CuAu-ordered AlGaAs2 in P-4m2 (+1% axial strain along [100] at fixed cross-section) was studied in hybrid DFT (HSE06), where its theoretical lowest direct band-gap energy E_dir equals 1.986 eV.
Experimentally, unstrained Ta2O5 (Amm2) has a band gap of 4.0 eV (powder, diffuse reflectance). Ta2O5 in Pmm2 (+2% (001) biaxial strain) was studied in PBE0@PBE, where its theoretical lowest direct band-gap energy E_dir equals 4.899 eV.
Within HSE03, Ag2Bi2S3Te3 in Cm is found to have a theoretical lowest direct band-gap energy E_dir of 0.575 eV.
Within hybrid DFT (HSE06), an ultrathin sheet of HfSnS2Se2 is found to have a theoretical lowest direct band-gap energy E_dir of 1.666 eV.
Within rSCAN, NaScF4 in P-6 is found to have a theoretical lowest direct band-gap energy E_dir of 6.643 eV.
Within HSE06@PBE, CdSnO2 in Pm is found to have a theoretical lowest direct band-gap energy E_dir of 2.584 eV.
As measured, WMoS2Se2 (alloy, P63/mmc) has an optical gap of 1.74 eV (nanostructure, UV-Vis absorbance). WMoS2Se2 in Cm (+3.6% [001] uniaxial strain) was studied in HSE03, where its theoretical lowest direct band-gap energy E_dir equals 1.778 eV.
An ultrathin sheet of Nb4SiTe4 was studied in DFT-PBEsol (remark: doubtful: the gap is so narrow that the bands may be crossed or inverted), where its theoretical lowest direct band-gap energy E_dir equals 0.075 eV.
Within DFT-PBEsol, Al3SbAs2 in P3m1 (+4.5% [11-20]/[1-100] shear strain) is found to have a theoretical lowest direct band-gap energy E_dir of 0.480 eV.
When GaP (wurtzite, P63mc) is measured, the band gap is 2.13 eV (nanostructure, 4 K). Within GW (G0W0@PBE), wurtzite GaP in P63mc (+1.6% biaxial strain in the (10-10) plane, other dimensions held) is found to have a theoretical lowest direct band-gap energy E_dir of 1.923 eV.
Within DFT-PBEsol, LuScAl2O6 in P4/mmm (pressurized to 6 GPa) is found to have a theoretical lowest direct band-gap energy E_dir of 2.587 eV.
In experiments on HfO2 (P21/c), the smallest direct gap is 5.61 eV (monoclinic, powder, 300 K, diffuse reflectance). baddeleyite-type HfO2 was studied in PBE0, where its theoretical lowest direct band-gap energy E_dir equals 6.358 eV.
Within revPBE, MoWO6 in P4mm (-1.5% uniaxial strain along [100]) is found to have a theoretical lowest direct band-gap energy E_dir of 0.256 eV.
Measurements on Te (P3121) find a band gap of 0.33 eV (298 K). Within MS2, trigonal Te (remark: doubtful: the gap is so narrow that the bands may be crossed or inverted) is found to have a theoretical lowest direct band-gap energy E_dir of 0.126 eV.
PbMgSSe in R3m was studied in r²SCAN+rVV10, where its theoretical lowest direct band-gap energy E_dir equals 2.620 eV.
Within B3LYP, SrAl2ZrO6 in R32 (in the BaAl2ZrO6 lattice) is found to have a theoretical lowest direct band-gap energy E_dir of 5.338 eV.